At the MACE-MPA-0 (machine-learned potential) level, Ti4CrMoCo2 (No. 51) (2:2 superlattice) shows a shear modulus (Hill average) of 50.15 GPa, a Young's modulus (Hill average) of 136.2 GPa, a Poisson's ratio (Hill average) of 0.358, a longitudinal speed of sound in a polycrystal of 5.771 km/s, a transverse speed of sound in a polycrystal of 2.715 km/s and an elastic Debye temperature of 377.9 K.
According to r2SCAN, Ba2RuNbO6 (No. 225) has a density of 7.041 g/cm³, a mean distance to the nearest neighbour of 2.178 Å, a lattice constant a of 8.106 Å and a mean distance from Ba to its 12 nearest neighbours of 2.866 Å.
At the HSE12 level, NbPtSi (No. 62) shows a density of states within about 0.4 eV of the Fermi level of 0.366 states/eV per atom.
According to PBEsol, AlB2-type WB2 has a volume of 9 Å³ per atom. Experiment gives it a volume of 8.03 Å³/atom (diffraction).
According to PBEsol, PdB (No. 62) has a density of states within about 0.4 eV of the Fermi level of 0.395 states/eV per atom.
According to r2SCAN+SOC, Hf2Ru2SiGe (P-6m2) (2 + 2 superlattice) has a density of states within about 0.4 eV of the Fermi level of 0.599 states/eV per atom.
At the BEEF-vdW level, ordered In2Se0.5S0.5 (No. 160) (1:1 superlattice) shows a computed band gap of 0.0 eV.
At the HSE06 level, HfGe (No. 62) shows an energy of formation of -0.7 eV per atom.
According to PBEsol, Ga2Se2S (I41md) has a mean electron mass of 0.20 electron masses.
According to r2SCAN, rock-salt ZnO has a computed band gap of 1.6 eV. When ZnO (P63mc) is measured, the band gap is 3.37 eV (300 K).
According to r2SCAN, HfNiCuAl (No. 164) has a density of 9.322 g/cm³, a mean distance to the nearest neighbour of 2.501 Å, a lattice constant a of 4.116 Å, a lattice constant c of 7.958 Å and a mean distance from Hf to its 14 nearest neighbours of 2.873 Å.
According to PBEsol, SrPtSn2Ge (I4mm) has a volume of 24 Å³ per atom.
At the PBEsol level, Ir2Co2SiGe (No. 129) (2:2 superlattice) shows a reflectance at 589 nm of 47.27 %, a refractive index at 589 nm of 3.350, an extinction coefficient at 589 nm of 2.548, a refractive index at 193 nm of 2.197 and an extinction coefficient at 193 nm of 2.094.
At the HSE06 level, ordered Al0.5In0.5B2 (No. 47) (1:1 superlattice) shows a bulk modulus of 160 GPa.
At the AM05 level, CMo2 (P-3m1) shows a density of states within about 0.4 eV of the Fermi level of 0.512 states/eV per atom.
According to rVV10, Hf3Zr3FeSe2 (No. 157) (2:2 superlattice) has an energy of formation of -0.6 eV per atom.